Q: What does DFT-PBE give for an Ag-for-Pt substitution (AgPt) in stumpflite (PtSb) (on 1 of 16 sublattice sites)?
A: The substitution energy E_sub is 0.99 eV.

Q: What does HSE06@PBE give for a free-standing 2D crystal of monoclinic indium(II) selenide (space group C2/m) (4L)?
A: The electron affinity χ is 3.95 eV.
In the lab, InSe (layered, R3m) shows an electron affinity of 4.45 eV (few layers).

Q: What does DFT (LDA) give for a free-standing 2D crystal of rhombohedral boron nitride (4L)?
A: The calculated energy gap is 3.88 eV.
In the lab, BN (R3m) shows an optical gap of 6.15 eV (film, 1 layer, 4 K, deep-UV reflectance contrast).

Q: What does DFT-PBEsol give for a Zn-for-Fe substitution (ZnFe) in FeCoB (space group Fmmm) (on 1 of 12 sublattice sites)?
A: The lattice parameter a is 4.141 Å, the unit-cell parameter b is 6.944 Å, the cell length c is 7.148 Å, the average bond length at the dopant site (15 nearest neighbors) is 2.483 Å and the volume change per atom is 0.538 %.

Task: estimate the DFT-PBE result for GaScO₃ (space group C2/m).
Answer: E_form -2.71 eV atom⁻¹

Q: What does PET-OMat-S (machine-learned potential) give for a neutral B-on-C antisite in LaB4C2 (space group P4/mmm) (28-atom cell, from the pure elements)?
A: The energy of formation is -2.25 eV.

Q: What does PET-OMat-S (machine-learned potential) give for a neutral Si vacancy in SiGe (space group Imm2) (32-atom cell, Ge-rich)?
A: The energy of formation is 2.79 eV.

Q: What does r2SCAN+D3(BJ)-ATM give for a Li₂TaNbO₆(112̄0) slab (space group R3̄) (10.3 Å thick layer)?
A: The electron affinity χ is 3.65 eV.

Task: estimate the PBEsol+D3(BJ) result for the (100) surface of Hg2MgSeTe2 (space group I-4m2) (9.2 Å film).
Answer: VBM depth below vacuum 5.36 eV

Q: What does DFT-PBEsol give for a Zn-for-Al substitution (ZnAl) (next to 2 P and 2 Sb) in Al₃PSb₂ (space group Cm) (on 1 of 15 sublattice sites)?
A: The lattice parameter a is 7.240 Å, the unit-cell parameter b is 12.55 Å, the cell length c is 4.154 Å, the average bond length at the dopant site (4 nearest neighbors) is 2.515 Å and the volume change per atom is -0.492 %.

Q: What does DFT-PBE give for the (010) surface of MgZnO2 (space group C2/m) (7.5 Å film)?
A: The VBM depth below vacuum is 4.80 eV.

Q: What does DFT-PBE give for a neutral missing Ga atom (VGa) (site 2 of 3) in ordered Ga₀.₅Al₀.₅N (space group Cm) (periodic cell with 24 atoms) (remark: doubtful)?
A: The net spin magnetization integrated over the cell is 2.968 μ_B.

Q: What does DFT (LDA) give for InAlPAs (space group Pmm2)?
A: The cell volume per atom is 23.4 A^3/atom.

Task: estimate the HSE06@PBE result for a neutral missing O atom (VO) (site 1 of 4) in ordered Ge₀.₅Si₀.₅O₂ (space group P2₁) (periodic cell with 24 atoms).
Answer: calculated largest energy gap near the Fermi level 5.770 eV and calculated energy gap between occupied and unoccupied states 5.770 eV

Task: estimate the DFT (LDA) result for an As-for-Se substitution (AsSe) (site 1 of 3) in W₃MoS₅Se₃ (space group Cm) (on 1 of 6 sublattice sites) (remark: doubtful: it includes the strain energy of another functional's geometry).
Answer: substitution energy E_sub 1.42 eV

Task: estimate the DFT-HSE06 result for an In-for-Zn substitution (InZn) in MgCdZnTe₃ (space group P3m1) (on 1 of 4 sublattice sites).
Answer: calculated energy gap between occupied and unoccupied states 0.000 eV

Task: estimate the PET-OMAD-S (machine-learned potential) result for the (10-10) surface of AuCuSn2 (space group P-3m1) (3.7 Å film).
Answer: surface energy per unit area 0.66 J m-2

Q: What does WC give for rhombohedral lanthanum oxide fluoride?
A: The E_form is -4.01 eV atom⁻¹.
As measured, LaOF (R-3m) has a formation enthalpy of -1211 kJ/mol (powder, 298 K, oxide melt drop solution calorimetry).

Task: estimate the DFT-PBEsol result for the (110) face of anatase (titanium(IV) oxide) (6.7 Å thick layer).
Answer: surface energy per unit area 1.38 J m-2
When TiO2 (anatase, I41/amd) is measured, the mean surface energy is 0.7 J/m².

Q: What does DFT-PBEsol give for a neutral Tl vacancy in rock-salt TlCl (space group Fm-3m) (32-atom cell)?
A: The average outward displacement of the defect's nearest neighbors is 0.073 Å and the displacement d_max of the most displaced host atom is 0.079 Å.

Task: estimate the DFT-PBE result for a Zn-for-Al substitution (ZnAl) in chalcopyrite silver aluminium diselenide (space group I4̄2d) (on 1 of 8 sublattice sites).
Answer: calculated largest energy gap near the Fermi level 1.064 eV and calculated energy gap between occupied and unoccupied states 0.000 eV
Experiment gives undoped AgAlSe2 (I-42d) a band gap of 2.7 eV (powder, diffuse reflectance).

Task: estimate the DFT (LDA) result for W₃TaS₇Se (space group P3m1).
Answer: density of states N(E) averaged over approximately EF ± 0.4 eV 0.182 states/eV per atom

Q: What does DFT-PBE give for a free-standing 2D crystal of ordered PtSe₁.₅Te₀.₅ (remark: doubtful)?
A: The electron affinity χ is 4.43 eV.

Task: estimate the DFT-PBEsol result for a neutral missing Te atom (VTe) in ordered HgSe₀.₅Te₀.₅ (space group R3m) (periodic cell with 28 atoms).
Answer: average outward displacement of the defect's nearest neighbors -0.439 Å and displacement d_max of the most displaced host atom 0.858 Å

Task: estimate the DFT (LDA) result for a free-standing 2D crystal of ordered Sb₂Se₁.₅Te₁.₅ (space group P2/m) (1 layer thick).
Answer: VBM depth below vacuum 5.09 eV

Q: What does DFT-PBE give for a neutral Ga-on-Al antisite in AlGaP2 (space group P-4m2) (32-atom cell)?
A: The average outward displacement of the defect's nearest neighbors is 0.004 Å and the displacement d_max of the most displaced host atom is 0.004 Å.

Q: What does PET-OMat-S (machine-learned potential) give for the neutral vacancy (VMo) in Mo (molybdenum) (space group Im3̄m) (32-atom host supercell, chemical potentials taken from the elemental phases)?
A: The energy of formation is 2.93 eV.
Measurements on Mo (Im-3m) find a vacancy formation energy of 3 eV (by positron annihilation).

Q: What does DFT-r2SCAN give for LiCa4GaAs4 (space group Cm) (remark: doubtful: it includes the strain energy of another functional's geometry)?
A: The E_form is -1.17 eV atom⁻¹.

Q: What does DFT-r2SCAN give for Co₄NiSi₁₀ (space group C2/m)?
A: The density of states N(E) averaged over approximately EF ± 0.4 eV is 0.249 states/eV per atom.

Task: estimate the DFT-r2SCAN result for the (100) surface of IrPdSi2 (space group Pmn21) (3.5 Å film) (remark: doubtful: it includes the strain energy of another functional's geometry).
Answer: surface energy per unit area 1.52 J m-2

Q: What does DFT-PBE give for a neutral Ge interstitial (Geᵢ) in Ge₃N₄ (trigermanium tetranitride) (space group I4̄3d) (Ge-rich environment, 28 atoms per supercell)?
A: The energy of formation is 7.79 eV.

Task: estimate the DFT-PBEsol result for CaMg₃Se₄ (space group Pm3̄m).
Answer: hole effective mass (harmonic mean over directions) 0.320 m0, arithmetic mean of the Voigt and Reuss shear moduli 40.08 GPa, Hill-averaged Young's modulus 98.58 GPa, highest Γ-point phonon frequency of the simulation cell 264.3 1/cm, energy relative to the composition-weighted average of MgSe and CaSe in their Fm3̄m forms 47.86 meV/atom and isotropic Poisson ratio (VRH) 0.230